Simulation summary

r2SCAN+D3(BJ) gives NbVB [I4/mmm] a formation energy from the elements of -0.64 eV per atom.
MACE-MPA-0 (machine-learned potential) gives Co5Ni4Cu2Ag [Cm] a bulk elastic modulus of 168 GPa.
r2SCAN meta-GGA predicts that a neutral Al antisite on the Rh site (Al(Rh)) (14-fold site) in YRh4Ga2Al [R-3m] (periodic cell with 32 atoms) has a density of states N(E) averaged over approximately E_F ± 0.4 eV of 0.393 states/eV per atom.
DFT (PBEsol) gives a neutral C-on-Si antisite in Ti2CSi [P63/mmc] (32-atom cell, from the pure elements) a defect formation enthalpy ΔH_f of 3.22 eV.
vdW-DF-cx predicts that a Se-for-O substitution (Se(O)) (next to 2 Al and 2 Mg) in magnesium aluminate [Cmcm] (1 out of 40) (remark: doubtful: it includes the strain energy of another functional's geometry) has a substitution energy E_sub of 8.04 eV.
PBEsol+D3(BJ) predicts that the neutral In vacancy (V(In)) (5-fold site) in In5AlAs3Sb3 [Amm2] (24-site supercell, all Δμ = 0 relative to the elemental phases) (remark: doubtful: it includes the strain energy of another functional's geometry) has a defect formation enthalpy ΔH_f of 0.94 eV.
r2SCAN meta-GGA predicts that FeIr3 [Pm-3m] has a cell parameter a of 3.811 Å. Measurements on it find a = 3.792 Å (chengdeite).
HSE06 hybrid DFT gives PtIn5 (100) [I4/mcm] (3.5 Å thick layer) a calculated E_g of 0.00 eV.
HSE06 hybrid DFT gives a Bi-for-Se substitution (Bi(Se)) (site 1 of 2) in Cu3PS2Se2 [Pmn21] (1 out of 8) (remark: doubtful: it includes the strain energy of another functional's geometry) a substitution energy E_sub of 1.96 eV.
DFT-LDA predicts that MoPt2 [Immm] has a cell volume per atom of 14.6 Å3/atom. In the lab, it shows a volume of 14.77 Å³/atom (diffraction).
r2SCAN meta-GGA gives Cu2Co2Cl6IBr [P1] (remark: doubtful: it includes the strain energy of another functional's geometry) a formation energy from the elements of -0.73 eV per atom.
DFT (PBEsol) gives the (010) surface of Sc3P [Pnma] (8.3 Å film) a WF of 3.27 eV.
DFT (PBEsol) predicts that the (11-20) surface of LiLuSTe [P3m1] (6.1 Å film) has a calculated min. direct gap of 1.751 eV.
PET-OMAD-S (machine-learned potential) gives LiMgCu12Al2 [Imm2] a formation energy from the elements of -0.12 eV per atom.
r2SCAN meta-GGA gives HfIn2 [Cmmm] a formation energy from the elements of -0.22 eV per atom.
r2SCAN+D3(BJ)-ATM predicts that S substituting for O (4-fold site) in KLaTi2O6 [C2/m] (1 in 18) has a substitution energy E_sub of 2.58 eV.
r2SCAN meta-GGA gives Mn3Ni2 [P4/mmm] a formation energy from the elements of -0.20 eV per atom.
PET-OMat-S (machine-learned potential) predicts that BaCoGa6 [P4/mmm] has a bulk elastic modulus of 60 GPa.
HISS predicts that Cr4AlTe8 [F-43m] has a magnetic moment per atom of 0.86 Bohr magnetons per atom.
r2SCAN-L predicts that a neutral O interstitial in Ca3STe2 [P-3m1] (24-atom cell, from the pure elements) (remark: doubtful: it includes the strain energy of another functional's geometry) has a defect formation enthalpy ΔH_f of -1.10 eV.
HSE06 hybrid DFT gives the (001) surface of ZrMoGe [Pnma] (4.1 Å film) (remark: doubtful: it includes the strain energy of another functional's geometry) a surface formation energy of 2.48 J/m^2.
GW (G0W0@r2SCAN) predicts that a 2D form of ordered GaTe0.5S0.5 [P63mc] (layer count 1) has a calculated E_g of 2.58 eV.
PET-OMAD-S (machine-learned potential) gives a neutral Sn antisite on the Ge site (Sn(Ge)) (site 6 of 7) in SnGe13 [Imm2] (supercell size: 28 atoms, chemical potential limit: Ge-rich) a defect formation enthalpy ΔH_f of -0.01 eV.
MS2 gives a Nb-for-Al substitution (Nb(Al)) in Cr3Si-type Mo3Al (doped with 25% niobium) (remark: doubtful: differences from other cells or methods may come from unequal k-meshes, smearings or other settings) a density of states N(E) averaged over approximately E_F ± 0.4 eV of 0.547 states/eV per atom.